| Crystal | Symmetry | Case | Theory | Volume per atom [A^3/atom] | measured |
|---|---|---|---|---|---|
| AuCuNiSn | Pmn21 | - | DFT-PBE | 15.6 | - |
| Li2Ti2MnO7 | P21/m | - | PBE+U | 10.9 | - |
| CrNbCN | R3m | - | vdW-DF | 10.5 | - |
| Cu3VSeS3 | R3m | +1.5% (0001) biaxial strain | DFT-r2SCAN | 20.3 | - |
| Sc5Al3N8 | P-6m2 | - | MACE-MPA-0 (machine-learned potential) | 12.2 | - |
| NiAl2 | C2/m | -1.5% (001) biaxial strain | DFT-PBEsol | 13.0 | - |
| HfZrN | Cmmm | -0.8% (100) biaxial strain | MACE-MPA-0 (machine-learned potential) | 15.7 | - |
| wurtzite InP | - | - | PBE+D3(BJ) | 26.0 | InP (F-43m): volume = 25.27 Å³/atom (diffraction) |
| rock-salt ScS | - | - | DFT-r2SCAN | 17.8 | volume = 17.23 Å³/atom (diffraction) |
| Cd3SeTe2 | P3m1 | - | r2SCAN+D3(BJ) | 32.5 | - |
| Mg3As2 | Pn-3m | - | MACE-MPA-0 (machine-learned potential) | 24.4 | volume = 22.70 Å³/atom (diffraction) |
| HfTaNi6 | P-6m2 | - | DFT-PBE | 12.6 | - |